Benchmark for C5H8N12O5 (P-1)

Volume: calculated: r2SCAN+rVV10 9.35 Å³/atom | measured: 9.91 Å³/atom (296 K, diffraction)